First-principles data

When Ti<sub>2</sub>MoZn<sub>3</sub> (P4/mmm, #123) is calculated with DFT-HSE06, the calculated VBM–CBM gap is 0.00 eV. We ran r2SCAN+SOC on ScSbSe (P4/nmm) (+1.5% uniaxial strain along [001]) and found that its mean density of states in a window of roughly ±0.2 eV centred on E<sub>F</sub> is 0.412 states/eV per atom, its strain-induced change in total energy is 1.644 meV atom⁻¹ and its applied uniaxial stress (σ > 0 for tension) is 1.453 GPa. When pyrite-type GeN2 (Pa-3) is calculated with RS-DDH, the calculated lowest direct bandgap is 4.329 eV. When HfSnO4 (I41/amd) is calculated with DFT-PBEsol, the calculated VBM–CBM gap is 2.46 eV. When orthorhombic lanthanum tantalate is calculated with DFT-HSE06, the cell volume per atom is 13.7 Å^3/atom. In experiments on it, the volume is 13.70 Å³/atom (diffraction). We ran DFT-r2SCAN on CMo<sub>2</sub> (P-3m1, #164) and found that its frequency of the lowest Γ-point optical mode (negative values denote imaginary frequencies) is 192.6 cm-1. We ran DFT-r2SCAN on CaSn<sub>3</sub>Se<sub>4</sub> (Pm-3m, #221) and found that its formation energy is -0.89 eV atom⁻¹. When Mg<sub>5</sub>ZnTe<sub>6</sub> (P-31m, #162) (+2% axial strain in the [0001] direction) is calculated with DFT-HSE06, the lattice parameter along the a axis is 7.214 Å, the c-axis lattice parameter is 6.925 Å, the ρ is 5.069 g/cm³, the nearest-neighbor distance averaged over all atoms is 2.946 Å, the minimum first-shell coordination distance d<sub>min</sub> of Zn is 2.929 Å and the d<sub>max</sub> from Zn to its first coordination shell is 2.929 Å. When Zn<sub>2</sub>F<sub>3</sub>I (Cm, #8) is calculated with r2SCAN+rVV10, the cell volume per atom is 21.2 Å^3/atom. When rutile SnO2 (P42/mnm) (-0.8% uniaxial strain along [110]) is calculated with LAK, the strain-induced change in total energy is 1.003 meV atom⁻¹ and the applied uniaxial stress (σ > 0 for tension) is -2.954 GPa. When ruthenium monosilicide (Pnma, #62) is calculated with DFT-PBEsol, the formation energy is -0.61 eV atom⁻¹. In experiments on RuSi (phase not stated), the formation enthalpy is -84.5 kJ/mol (298 K). We ran DFT-r2SCAN on Cu<sub>3</sub>TaSe<sub>3</sub>Te (R3m, #160) and found that its cell volume per atom is 23.7 Å^3/atom. When In4NSbPAs (Cm) (-0.75% uniaxial strain along [010]) is calculated with DFT-r2SCAN, the frequency of the lowest Γ-point optical mode (negative values denote imaginary frequencies) is 40.58 cm-1. We ran DFT (LDA) on WTiN (C2/m) (remark: doubtful: it includes the strain energy of another functional's geometry) and found that its formation energy is -1.13 eV atom⁻¹. We ran DFT-r2SCAN on MnZnCl2 (C2/m) and found that its formation energy is -0.92 eV atom⁻¹. When hexagonal boron nitride (+1.5% axial strain in the [1-100] direction) is calculated with DFT-HSE06, the calculated lowest direct bandgap is 5.950 eV. Measurements on BN (hexagonal (layered), P63/mmc) find a smallest direct gap of 6.42 eV (film, 300 K, photocurrent excitation spectroscopy). When Fr<sub>2</sub>AgCl<sub>5</sub> (P4/mmm, #123) is calculated with DFT-HSE06 (remark: doubtful: it relaxed to a cell whose proportions differ from the given one's by over 8%), the K<sub>0</sub> is 10 GPa. We ran DFT-r2SCAN on CaRu<sub>2</sub>P<sub>2</sub> (I4/mmm, #139) and found that its mean density of states in a window of roughly ±0.2 eV centred on E<sub>F</sub> is 0.256 states/eV per atom. When In4PAs3 (P3m1) is calculated with DFT-r2SCAN (remark: without LO-TO splitting), the ω<sub>max</sub>(Γ) is 314 cm-1. When In<sub>2</sub>Al<sub>5</sub>Sb<sub>4</sub>As<sub>3</sub> (R3m, #160) (at 3 gigapascals) is calculated with optB88-vdW, the calculated lowest direct bandgap is 0.448 eV. When In<sub>4</sub>Al<sub>2</sub>P<sub>3</sub>Sb<sub>3</sub> (P3m1, #156) (+1.6% axial strain in the [11-20] direction) is calculated with MACE-MPA-0 (machine-learned potential), the frequency of the lowest Γ-point optical mode (negative values denote imaginary frequencies) is 25.80 cm-1. When Sc<sub>2</sub>InN<sub>3</sub> (P-3m1, #164) (-0.5% axial strain in the [0001] direction) is calculated with DFT-r2SCAN, the calculated VBM–CBM gap is 1.43 eV. When Ti<sub>2</sub>MoAlC<sub>2</sub> (P6<sub>3</sub>mc, #186) is calculated with DFT-PBEsol, the formation energy is -0.71 eV atom⁻¹. When Ti6Mn4CoPd (I4/mmm) is calculated with DFT-PBEsol, the cell volume per atom is 13.1 Å^3/atom.